First-principles data

| Crystal | Symmetry | Theory | Average volume per atom [Å^3/atom] | experiment |
|---|---|---|---|---|
| copper hydroxide fluoride (Cu(OH)F) | P21/c | r²SCAN+U+rVV10 | 9.6 | volume = 9.87 Å³/atom (diffraction) |
| YRb2IO6 | R-3m | DFT (r2SCAN) | 16.2 | - |
| Pd2AuGa | P4/mmm | DFT (r2SCAN) | 15.2 | - |
| FeCr2SeS3 | Cm | DFT (r2SCAN) | 17.6 | - |
| KNa2PuBr6 | R3 | r²SCAN+rVV10 | 32.9 | - |
| IrCaK3O6 | R-3c | DFT (r2SCAN) | 16.1 | - |
| Tl2YInI6 | R3 | r²SCAN+rVV10 | 44.4 | - |
| LiScP2S6 | P-31c | r²SCAN+rVV10 | 20.8 | - |
| Li6CuB4O10 | P1 | DFT (r2SCAN) | 9.3 | volume = 9.40 Å³/atom (153 K, diffraction) |
| GaCuIrNb | F-43m | DFT (r2SCAN) | 14.6 | - |
| RbCr3O5 | C2/m | r²SCAN+U | 11.7 | - |
| VMn6Al5 | Immm | DFT (r2SCAN) | 14.0 | - |
| V2NbRbO8 | Pnma | DFT (r2SCAN) | 15.8 | - |
| Ir2TaSc | P4/mmm | DFT (r2SCAN) | 16.3 | - |
| C6H6Cl2HgN2O | P-1 | r²SCAN+rVV10 | 11.9 | volume = 12.35 Å³/atom (173 K, diffraction) |
| MnPbI4 | C2/m | r²SCAN+U+rVV10 | 38.5 | - |
| Ir2HfSc | I4/mmm | DFT (r2SCAN) | 17.0 | - |
| titanium sesquisulfide (Ti2S3) | C2/c | DFT (r2SCAN) | 17.5 | - |
| MgFeVP4O14 | P1 | r²SCAN+U | 11.9 | - |
| Au5Cu | Amm2 | DFT (r2SCAN) | 16.7 | - |
| CsTl2Sc3F12 | R-3m | DFT (r2SCAN) | 18.9 | - |
| PbGaF5 | C2/c | DFT (r2SCAN) | 15.2 | - |
| UPbK2S4 | P2/m | r²SCAN+rVV10 | 27.3 | - |
| Ni4Sr2GeAs3 | P-4m2 | DFT (r2SCAN) | 17.1 | - |